DFT results

Task: estimate the DFT-PBEsol result for BeSO4 (I-4) (biaxial ε_∥ = +1%, (001) plane).
Answer: V/N 12.0 Å3/atom
In experiments on unstrained BeSO4 (I-4), the volume is 11.59 Å³/atom (diffraction).

Q: What does PW91 give for ZnSe (P63/mmc)?
A: The V/N is 19.4 Å3/atom.
As measured, ZnSe (F-43m) has a volume of 22.76 Å³/atom (diffraction).

Task: estimate the DFT-PBEsol result for B2 YMg (Pm-3m) (uniaxial strain ∥ [110]: +1.6%).
Answer: V/N 26.7 Å3/atom
Experiment gives unstrained YMg (Pm-3m) a volume of 27.65 Å³/atom (diffraction).

Q: What does PET-MAD-S 1.6 (machine-learned potential) give for Mg2GeO4 (Fd-3m) (+0.75% biaxial strain in the (001) plane)?
A: The V/N is 10.1 Å3/atom.
Measurements on unstrained Mg2GeO4 (Fd-3m) find a volume of 10.01 Å³/atom (diffraction).

Task: estimate the LAK result for wurtzite AlAs (P63mc).
Answer: V/N 23.6 Å3/atom
Measurements on AlAs (F-43m) find a volume of 22.67 Å³/atom (diffraction).

Q: What does MACE-MPA-0+D3(BJ) (machine-learned potential) give for AlYN2 (P3m1)?
A: The V/N is 14.1 Å3/atom.

Q: What does DFT-r2SCAN give for MoNb (P21/m)?
A: The V/N is 16.7 Å3/atom.

Task: estimate the DFT-PBE result for rocksalt LiCl (Fm-3m).
Answer: V/N 17.0 Å3/atom
Experiment gives it a volume of 17.00 Å³/atom (diffraction).

Q: What does PET-MAD-S 1.6 (machine-learned potential) give for VTi2CN2 (I4/mmm)?
A: The V/N is 9.4 Å3/atom.

Q: What does DFT-PBEsol give for Al2InBN4 (P-42m) (uniaxial strain ∥ [001]: -2%)?
A: The V/N is 10.1 Å3/atom.

Q: What does DFT-PBE give for nickeline (NiAs) (P63/mmc) (biaxial ε_∥ = -1%, (11-20) plane)?
A: The V/N is 14.4 Å3/atom.
When unstrained NiAs (P63/mmc) is measured, the volume is 14.07 Å³/atom (diffraction).

Task: estimate the PET-OMAD-S (machine-learned potential) result for Zn2SrSb2 (P-3m1) (biaxial ε_∥ = +4.5%, (0001) plane).
Answer: V/N 27.6 Å3/atom
When unstrained Zn2SrSb2 (P-3m1) is measured, the volume is 27.06 Å³/atom (diffraction).